Calculated properties

When rock-salt CdS is calculated with GW (G0W0 from PBEsol), the theoretical bandgap is 0.85 eV. When CdS (hexagonal, P63mc) is measured, the band gap is 2.42 eV. When ordered Hf0.25Zr0.75Se2 [P-3m1, No. 164] (under biaxial strain of +0.8% in the (0001) plane) is calculated with PET-OMat-S+D3(BJ) (machine-learned potential) (remark: without LO-TO splitting), the highest phonon wavenumber at q = 0 (without LO–TO splitting) is 250 1/cm. We ran PBE on In2Te5 [I4/m] and found that its static k value is 21.8. When ordered Sn0.5Si0.5O2 [Cmmm, No. 65] is calculated with SevenNet-0+D3(BJ) (machine-learned potential), the atomic volume is 10.1 Å3/atom. When AuSbSSe [R3m, No. 160] (external pressure of 2 GPa) is calculated with PBE, the theoretical bandgap is 0.51 eV. We ran PBE on WMoN2 [Cc] (-2% biaxial strain in the (001) plane) and found that its DOS within ~0.4 eV of EF is 0.408 states/eV per atom, its E(ε) − E(0) is 16.55 meV/atom and its mean biaxial stress (tension positive) is -13.57 GPa. We ran HSE06@PBE on Hf2ZrS6 [P-3m1, No. 164] (under uniaxial strain of +1.5% in the [1-100] direction, other dimensions fixed) and found that its theoretical bandgap is 1.74 eV. When theta-CuGa2 (-2.25% biaxial strain in (001), no Poisson relaxation) is calculated with vdW-DF-cx, the DOS within ~0.2 eV of EF is 0.252 states/eV per atom, the mean magnitude of the group velocity on the Fermi surface is 11.21 10⁵ m/s, the E(ε) − E(0) is 10.26 meV/atom and the mean biaxial stress (tension positive) is -4.824 GPa. We ran r2SCAN on CuGaS2 [Fdd2, No. 43] and found that its atomic volume is 18.6 Å3/atom. Experimentally, CuGaS2 (I-42d) has a volume of 18.75 Å³/atom (diffraction). We ran PBE on ordered Mo0.25W0.75Si2 [C2/m, No. 12] and found that its formation enthalpy is -0.38 eV atom⁻¹. When LaZnPO [P4/nmm, No. 129] (under biaxial strain of -0.5% in the (100) plane) is calculated with PET-OMAD-S (machine-learned potential), the E(ε) − E(0) is 0.345 meV/atom and the mean biaxial stress (tension positive) is -0.632 GPa. We ran Stillinger-Weber (force field) on ordered ZnS0.6Te0.4 [R3m, No. 160] and found that its min. optical phonon freq. at Γ (imag. as negative) is 43.91 1/cm. We ran PBE0 on ordered Mg2Ge0.5Si0.5O4 [F-43m, No. 216] (lattice fixed to that of Mg4SnSiO8) and found that its theoretical minimum direct band gap is 5.994 eV. We ran MACE-MPA-0 (machine-learned potential) on SrBi2O6 [P-31m, No. 162] (+3% uniaxial strain parallel to [0001]) (remark: without LO-TO splitting) and found that its highest phonon wavenumber at q = 0 (without LO–TO splitting) is 576 1/cm. We ran PBE on CoNi6Al [P4/mmm, No. 123] and found that its DOS within ~0.2 eV of EF is 1.133 states/eV per atom, its spin polarisation near the Fermi level is -60.79 % and its largest local spin magnetic moment μ_spin is 1.778 μ_B. We ran PBEsol on a freestanding sheet of As and found that its mean 2D Young's modulus is 35.07 N/m. We ran PBE on Ru5Pt [P-6m2] (remark: without LO-TO splitting) and found that its highest phonon wavenumber at q = 0 (without LO–TO splitting) is 260 1/cm. We ran PBEsol on MnFe2Ni5 [C222] (+3% biaxial strain in the (001) plane, other dimensions held) and found that its mean NN distance is 2.458 Å, its distance from manganese to the closest atom in its first coordination shell is 2.478 Å and its distance from Mn to its farthest first-shell neighbor is 2.603 Å. When HfGeSi [C2/c, No. 15] is calculated with WC, the DOS within ~0.2 eV of EF is 0.310 states/eV per atom. We ran LAK on PdCo3Ge4 [Pm, No. 6] (remark: doubtful: it includes the strain energy of another functional's geometry) and found that its formation enthalpy is 0.05 eV atom⁻¹. We ran PET-OMAD-S (machine-learned potential) on ordered Ga0.5Al0.5N [P3m1, No. 156] (sheared by +3% between the [0001] and [1-100] axes) and found that its E(ε) − E(0) is 2.900 meV/atom and its shear stress is 2.812 GPa. When ordered AgGa0.5Al0.5O2 [P-3m1, No. 164] is calculated with PBE, the static k value is 11.1. We ran PBE+U on Eu2Co12Ni5 [R-3m, No. 166] and found that its largest local spin magnetic moment μ_spin is 6.710 μ_B. When GeSSe [P3m1] is calculated with PBE+D3(BJ), the mass per unit volume is 4.889 g/cc, the mean NN distance is 2.480 Å, the lattice parameter along the a axis is 3.507 Å, the lattice parameter c is 5.857 Å and the Ge-site bond length averaged over the 6 nearest neighbours is 2.495 Å. In experiments on GeSSe (α), the density is 4 g/cm³. When Ba2BiTaO6 [C2/m] is calculated with HSE06@PBE, the theoretical bandgap is 3.60 eV. As measured, Ba2BiTaO6 (R-3) has a band gap of 3.2 eV (film, 40 nm, optical absorption). We ran PBEsol on ordered Zr0.75Hf0.25O2 [Pmm2, No. 25] (+0.75% uniaxial strain parallel to [100]) and found that its atomic volume is 11.0 Å3/atom. When Al4GeSiS10 [Pmn21] (-0.8% biaxial strain in the (001) plane) is calculated with HSE06@PBE, the theoretical minimum direct band gap is 3.143 eV. We ran MACE-MPA-0 (machine-learned potential) on Y2Sc2InGa2N7 [Imm2, No. 44] (under biaxial strain of -1% in the (010) plane) and found that its E(ε) − E(0) is 2.643 meV/atom and its mean biaxial stress (tension positive) is -3.546 GPa. When Au2Mg [I4/mmm, No. 139] is calculated with MACE-MPA-0 (machine-learned potential), the GH is 25.41 GPa, the isotropic Young's modulus in the Voigt–Reuss–Hill (VRH) scheme is 69.94 GPa, the elastic tensor component C11 is 97.72 GPa, the elastic tensor component C12 is 84.95 GPa, the elastic tensor component C13 is 87.79 GPa and the elastic tensor component C33 is 156.4 GPa. We ran LDA on MgTiO3 [I4/mcm, No. 140] and found that its min. optical phonon freq. at Γ (imag. as negative) is -252.3 1/cm. We ran GFN1-xTB (tight binding) on BiSe [P63/mmc] and found that its GH is 39.58 GPa, its isotropic Young's modulus in the Voigt–Reuss–Hill (VRH) scheme is 106.6 GPa, its relative energy E_rel (reference: P-3m1 structure) is 146.7 meV/atom, its Poisson's ratio (Voigt–Reuss–Hill average) is 0.347, its longitudinal wave velocity of the polycrystalline aggregate is 4.155 km/s and its polycrystalline transverse sound velocity is 2.010 km/s. We ran rigid-ion Morse (force field) on Li2O [Fm-3m] (+1.2% biaxial strain in the (001) plane) and found that its atomic volume is 8.3 Å3/atom. Measurements on unstrained Li2O (Fm-3m) find a volume of 8.18 Å³/atom (diffraction).